Within MACE-MPA-0 (machine-learned potential), Sc2O2Te (space group #139) is found to have a lowest Γ-point phonon frequency excluding acoustic modes (imaginary reported as negative) of 47.58 cm-1.

InAlAsBi (space group #25) was studied in PBEsol+D3, where its cell volume per atom equals 30 Å³/atom.

Hf2ZrSi3O12 (space group #1) was studied in WC (remark: doubtful: it includes the strain energy of another functional's geometry), where its ΔE_f equals -3.0 eV atom⁻¹.

ordered ZnSe0.75Te0.25 (space group #8) was studied in DFT-PBEsol, where its length of lattice vector a equals 15.08 Å, its lattice parameter b equals 4.063 Å, its lattice constant c equals 7.023 Å, its density equals 5.460 g/cm³, its mean nearest-neighbour (NN) spacing equals 2.467 Å and its ∠(a, c) of the conventional cell equals 117.8 °.

Within DFT-PBE, YAgOS (space group #119) (at 2 GPa) is found to have a length of lattice vector a of 5.191 Å, a lattice constant c of 10.62 Å, a density of 5.681 g/cm³, a mean nearest-neighbour (NN) spacing of 2.476 Å, a minimum distance from S to its nearest neighbors of 2.596 Å and a distance from S to its farthest first-shell neighbor of 2.658 Å.

Within DFT-PBE, TiTaN2 (space group #164) is found to have a DOS within ~0.2 eV of E_F of 0.569 states/eV per atom, a Fermi-surface average of v_F of 3.387 10⁵ m/s, a Voigt–Reuss–Hill shear modulus of 198.8 GPa, a Young's modulus (Voigt–Reuss–Hill average) of 484.9 GPa, an elastic tensor component C11 of 521.6 GPa and an elastic tensor component C12 of 132.6 GPa.

Within DFT (LDA), Pt2CuAl (space group #123) (+3% uniaxial strain along [110], other dimensions held) (remark: doubtful) is found to have a σ_uniaxial (tensile > 0) of 10.23 GPa.

CaCd2P2 (space group #164) (+2% biaxial strain in the (0001) plane) was studied in PBE+D3, where its theoretical E_g equals 0.8 eV. When unstrained CaCd2P2 (P-3m1) is measured, the band gap is 1.58 eV (powder, photoluminescence).

Ca2Mg2OF6 (space group #59) (-1% biaxial strain in the (001) plane) was studied in HSE06@PBE, where its theoretical minimum direct energy gap equals 6.545 eV.

Sb4N3F3 (space group #12) (at 12 GPa) was studied in DFT (LDA), where its cell volume per atom equals 13 Å³/atom.

ordered Ta0.5Nb0.5C (space group #6) was studied in DFT-r2SCAN, where its DOS within ~0.4 eV of E_F equals 0.418 states/eV per atom.

SrAg2Si2 (space group #139) (+1% biaxial strain in the (001) plane) was studied in DFT-PBEsol, where its length of lattice vector a equals 4.384 Å, its lattice constant c equals 10.28 Å, its density equals 6.045 g/cm³, its mean nearest-neighbour (NN) spacing equals 2.638 Å, its minimum distance from Ag to its nearest neighbors equals 2.601 Å and its distance from Ag to its farthest first-shell neighbor equals 2.601 Å. Experiment gives unstrained SrAg2Si2 (I4/mmm) a = 4.38, c = 10.48 Å. Experiment gives unstrained SrAg2Si2 (ThCr2Si2 type, I4/mmm) a density of 5.94 g/cm³ (X-ray density, X-ray diffraction).

C15 Laves phase BaPd2 (space group Fd-3m) (+1.6% biaxial strain in the (001) plane) was studied in DFT-r2SCAN, where its strain energy equals 2.518 meV per atom and its half-trace of the in-plane stress tensor (compression negative) equals 1.253 GPa.

Within DFT-PBE, AlB2-type VB2 (space group #191) is found to have a DOS within ~0.2 eV of E_F of 0.415 states/eV per atom and a Fermi-surface average of v_F of 4.828 10⁵ m/s.

Within DFT-r2SCAN, CsBaCrO3 (space group #64) is found to have a largest single-site spin moment (m_max) of 2.840 μB.

h-BN (space group #194) (at 1.5 GPa) was studied in DFT (LDA), where its electron effective mass m* equals 0.45 m_0.

Within DFT-PBEsol, CoNi2Cu (space group #160) (-1.2% uniaxial strain along [11-20]) is found to have a total magnetic moment per atom of 0.7 μ_B/atom.

ordered Ga0.2Al0.8P (space group #44) (+1% uniaxial strain along [010]) was studied in DFT-PBE, where its hole effective mass (harmonic mean over directions) equals 0.319 m_0, its strain energy equals 0.803 meV per atom and its σ_uniaxial (tensile > 0) equals 1.227 GPa.

Within PET-OMat-S (machine-learned potential), ordered Sc2RuIn0.5Al0.5 (space group #47) is found to have a ΔE_f of -0.6 eV atom⁻¹.

K3W4O12 (space group #229) (+1% uniaxial strain along [001]) was studied in DFT-PBEsol, where its cell volume per atom equals 12 Å³/atom.

ordered InSe0.875S0.125 (space group #6) was studied in PET-OMAD-S+D3(BJ) (machine-learned potential), where its lowest Γ-point phonon frequency excluding acoustic modes (imaginary reported as negative) equals 23.11 cm-1.

Within DFT (LDA), 1T-SnSe2 (space group P-3m1) (-3% biaxial strain in the (0001) plane) is found to have a theoretical E_g of 0.2 eV. As measured, unstrained SnSe2 (P-3m1) has a band gap of 1.23 eV (piezoreflectance and absorption).

Within PBE+D3(BJ), beta-InSe (+1.6% biaxial strain in the (0001) plane, other dimensions held) (remark: without LO-TO splitting) is found to have a maximum zone-center phonon frequency (no LO-TO splitting) of 216 cm-1. Experimentally, unstrained InSe (P63/mmc) has a highest zone-centre phonon of 226.7 cm⁻¹ (single crystal, Raman).

ordered Sn0.5Si0.25Ge0.25S2 (space group #47) was studied in SevenNet-0 (machine-learned potential) (remark: doubtful: it relaxed to a cell whose proportions differ from the given one's by over 8%), where its cell volume per atom equals 24 Å³/atom.

A sheet of W2MoS6 (+1% biaxial strain in its plane) was studied in PET-OMat-S+D3(BJ) (machine-learned potential), where its strain energy equals 2.857 meV per atom and its average in-plane stress (tensile positive) equals 1.560 N/m.

alpha-Sn (space group #227) was studied in GFN1-xTB (tight binding) (remark: without LO-TO splitting), where its maximum zone-center phonon frequency (no LO-TO splitting) equals 214 cm-1. Measurements on Sn (diamond cubic (alpha-Sn), Fd-3m) find a highest zone-centre phonon of 198 cm⁻¹ (film, 300 K, Raman spectroscopy).

Within DFT-PBE, SiC (space group #187) (remark: doubtful: it includes the strain energy of another functional's geometry) is found to have a relative total energy (R3m phase taken as zero) of 1305 meV per atom.

Within DFT-PBE, a sheet of SnPbSSe is found to have an electron effective mass m* of 0.13 m_0.

ordered Sn0.5Si0.5O2 (space group #65) (+1.5% biaxial strain in the (010) plane, other dimensions held) was studied in GW (G0W0@LDA), where its theoretical E_g equals 3.8 eV.

Within SevenNet-l3i5 (machine-learned potential), ordered AlTa0.5Nb0.5O4 (space group #8) is found to have a bulk modulus B of 176 GPa.

Within AM05, LiSrTiH6 (space group F-43m) (-1% uniaxial strain along [111]) is found to have a largest single-site spin moment (m_max) of 0.780 μB.

Within DFT-PBEsol, TaSbO5 (space group #107) (at 2 GPa) is found to have an electron effective mass m* of 0.97 m_0.